| compound | symmetry | functional | formation energy [eV per atom] | experimental value |
|---|---|---|---|---|
| Na1 Nb1 Te2 | #194 | r2SCAN+rVV10 | -0.77 | - |
| NaFeS2 | C2/c | DFT-r2SCAN | -0.91 | - |
| Hf2 Li1 S4 | #227 | r2SCAN+rVV10 | -1.77 | - |
| Bi2 La1 | #12 | DFT-r2SCAN | -0.86 | - |
| Al2 Co4 Mn1 Sc1 | #123 | DFT-r2SCAN | -0.37 | - |
| Ag1 S1 Tl1 | #62 | DFT-r2SCAN | -0.29 | formation enthalpy -72.91 kJ/mol (298 K, EMF) |
| Hg | Immm | DFT-r2SCAN | 0.00 | - |
| Be2 S1 Se1 | #115 | DFT-r2SCAN | -1.06 | - |
| Pb1 Sc2 Se1 Te3 | #62 | DFT-r2SCAN | -1.21 | - |
| dysprosium dititanate | #4 | DFT-r2SCAN | -3.68 | - |
| Y4As3Se | I4/mmm | DFT-r2SCAN | -1.93 | - |
| C3 F2 Hf4 | #164 | r2SCAN+D4 | -1.84 | - |